DFT results

- K3AlF6 (I4/m): rSCAN (remark: doubtful: it includes the strain energy of another functional's geometry) formation energy from the elements -3.45 eV per atom [observed: K3AlF6 (I41/a): formation enthalpy -3330 kJ/mol (298 K, thermochemical tables)]
- CdZnO2 (P3m1): revTPSS (remark: doubtful: it includes the strain energy of another functional's geometry) formation energy from the elements -1.10 eV per atom